Computed values

GFN1-xTB (tight binding) run on 1T-PtS2 (P-3m1), -1.5% biaxial strain in the (10-10) plane finished: average volume per atom = 16.6 Å^3/atom; vs experimental value: unstrained PtS2 (P-3m1): volume = 18.26 Å³/atom (diffraction)
r²SCAN run on MgGeP2 (P-4m2, No. 115), -0.5% uniaxial strain along [100] finished: average volume per atom = 21.8 Å^3/atom
PET-OMat-S (machine-learned potential) run on SrMg5 (P6/mmm, No. 191) finished: ΔHf = -0.05 eV atom⁻¹
HSE06 run on Au4Al2Sn3BiSb2 (I-42m, No. 121), on the lattice of Au4In2Sn3BiSb2 finished: DOS near EF (about ±0.4 eV) = 0.359 states/eV per atom
r²SCAN run on Na6Al2As3P (Cm, No. 8) finished: calculated band gap Eg = 1.62 eV
r²SCAN run on In4AlPAs4 (I-4m2, No. 119) (remark: without LO-TO splitting) finished: highest optical phonon frequency at Γ = 352 cm-1
optB86b-vdW run on BaSe3 (Cmcm) finished: average volume per atom = 32.5 Å^3/atom; vs experimental value: BaSe3 (P-421m): volume = 28.15 Å³/atom (diffraction)
HSE06 run on VInSbF6 (P3, No. 143) (remark: doubtful: it relaxed to a cell whose proportions differ from the given one's by over 8%; without LO-TO splitting) finished: highest optical phonon frequency at Γ = 505 cm-1
PET-MAD-S 1.6 (machine-learned potential) run on Pb4SSeTe2 (R-3m, No. 166) finished: bulk modulus = 45 GPa
r²SCAN run on ZnAlAsSe (R3m) finished: ΔHf = -0.74 eV atom⁻¹
PBEsol run on Lu3O4Br (P4/mmm, No. 123) finished: CBM effective mass = 0.33 m₀
PBEsol run on Sr2Cd2SiGe (P4mm, No. 99) finished: DOS near EF (about ±0.2 eV) = 0.219 states/eV per atom, arithmetic mean of the Voigt and Reuss shear moduli = 30.31 GPa, Young's modulus (Voigt–Reuss–Hill average) = 75.09 GPa, C11 = 93.23 GPa, C12 = 19.15 GPa, C13 = 31.19 GPa